Computed values

crystal & space group & system & experiment & method & remark & result \\
\hline
RuSn & #198 & - & - & r2SCAN meta-GGA & - & V/N 17.1 Å^3/atom \\
BeCu$_{2}$SnSe$_{2}$S$_{2}$ & #5 & - & - & SevenNet-0 (machine-learned potential) & - & polycrystalline shear wave velocity 2.153 km s⁻¹; elastic-constant Debye temperature T$_{D}$ 264.0 K \\
Y5ScWO12 & P1 & - & - & PET-MAD-S 1.6 (machine-learned potential) & - & polycrystalline shear wave velocity 3.509 km s⁻¹; elastic-constant Debye temperature T$_{D}$ 493.6 K \\
NaScS$_{2}$ & #160 & - & - & DFT (PBEsol) & - & E$_{f}$ -1.77 eV/atom \\
RuAsP & #31 & - & - & optB88-vdW & doubtful: it includes the strain energy of another functional's geometry & E$_{f}$ -0.42 eV/atom \\
ordered AuBr$_{1.5}$Cl$_{0.5}$ & #6 & external pressure of 2 GPa & - & HISS & doubtful: the run may have ended in a false, metastable or unconverged electronic or spin state & DOS within ~0.2 eV of E$_{F}$ 0.599 states/eV per atom \\
Cs2CaMgBi2 & P-4m2 & - & - & DFT (PBEsol) & without LO-TO splitting & highest phonon wavenumber at q = 0 (without LO–TO splitting) 201 cm⁻¹ \\
Ca$_{2}$SiO$_{4}$ & #11 & - & Ca2SiO4 (phase not stated): formation enthalpy = -2315.2 kJ/mol (298 K) & WC & doubtful: it includes the strain energy of another functional's geometry & E$_{f}$ -3.07 eV/atom \\
MgPtPd$_{2}$ & #123 & - & - & PET-OMat-S (machine-learned potential) & - & elastic constant C$_{44}$ 77.56 GPa; Hill-averaged Poisson ratio 0.365; polycrystalline longitudinal sound velocity 4.157 km s⁻¹; polycrystalline shear wave velocity 1.915 km s⁻¹; elastic-constant Debye temperature T$_{D}$ 257.2 K \\
O3-LiCrO$_{2}$ & - & - & ordered moment = 2.68 μB (for Cr, give or take 0.13) & DFT (PBEsol) & - & maximum zone-centre vibrational frequency of the computational cell 564.5 cm⁻¹; maximum spin magnetic moment on a single atom 2.533 μ_B \\
Cr$_{2}$Ir & #63 & +2.25% shear deformation between [100] and [010] & - & HISS & doubtful: the cells may differ in a second way, such as a distortion that only some of them made, so their differences needn't come from the stated change & DOS within ~0.2 eV of E$_{F}$ 0.436 states/eV per atom; strain energy E$_{s}$ -0.981 meV/atom; shearing stress (τ) 3.031 GPa \\
AgF$_{3}$ & #167 & with the lattice vectors of CuF$_{3}$ & - & r2SCAN meta-GGA & - & ⟨d$_{NN}$⟩ 2.019 angstrom; ⟨d⟩ from the Ag site to its 6 NNs 2.019 angstrom \\
ordered Rb$_{0.5}$Li$_{0.5}$Cl & #129 & ε = +2.4% along [001], all other strain components zero & - & HSE06 hybrid DFT & - & theoretical lowest direct bandgap 6.333 eV \\
Ti$_{2}$MoZr$_{6}$N$_{3}$ & #12 & ε_[010] = -1%, uniaxial & - & DFT (PBEsol) & without LO-TO splitting & highest phonon wavenumber at q = 0 (without LO–TO splitting) 697 cm⁻¹ \\
Zr$_{2}$Nb & #63 & - & - & DFT-LDA & - & theoretical band gap E$_{g}$ 0.00 eV \\
LT-TiPtGe & - & - & - & BEEF-vdW & - & V/N 18.1 Å^3/atom \\
BiSAt & #11 & - & - & DFT-LDA & - & bulk modulus 19 GPa \\
La5Ag & P4/mmm & - & - & DFT-LDA & - & DOS within ~0.2 eV of E$_{F}$ 1.535 states/eV per atom \\
HfTaNbIr & #216 & - & - & DFT (PBEsol) & - & V/N 16.9 Å^3/atom \\
ordered Ga$_{0.5}$Al$_{0.5}$N & #115 & external pressure of 2.5 GPa & - & r2SCAN meta-GGA & - & softest optical mode frequency at q = 0 (negative if unstable) 158.6 cm⁻¹; average lattice thermal conductivity at room temperature 122.0 W/mK; 300 K lattice thermal conductivity (LTC) transverse to the c axis 142.1 W/mK; c-axis κ$_{lat}$ at room temperature 81.75 W/mK; orientation-averaged phonon thermal conductivity at room temperature for isotopically pure material 132.4 W/mK \\
Sr$_{4}$PbTeSe$_{4}$ & #87 & - & - & r2SCAN meta-GGA & - & maximum zone-centre vibrational frequency of the computational cell 149.8 cm⁻¹; ΔE$_{mix}$ vs. I4/m Sr$_{4}$PbSe$_{5}$ and I4/m Sr$_{4}$PbTe$_{5}$ 9.116 meV/atom \\
YAsTe & P4/nmm & at 4.5 GPa & - & rev-vdW-DF2 & - & V/N 23.4 Å^3/atom \\
Lu$_{3}$Ni$_{2}$O$_{6}$ & #139 & - & - & r2SCAN meta-GGA & - & DOS within ~0.4 eV of E$_{F}$ 0.161 states/eV per atom; elastic constant C$_{11}$ 383.1 GPa; elastic constant C$_{12}$ 183.6 GPa; elastic constant C$_{13}$ 61.75 GPa; elastic constant C$_{33}$ 287.6 GPa; elastic constant C$_{44}$ -6.32 GPa \\
Sr$_{2}$HfS$_{4}$ & #55 & ε_[010] = -1%, uniaxial & - & r2SCAN meta-GGA & - & V/N 24.9 Å^3/atom \\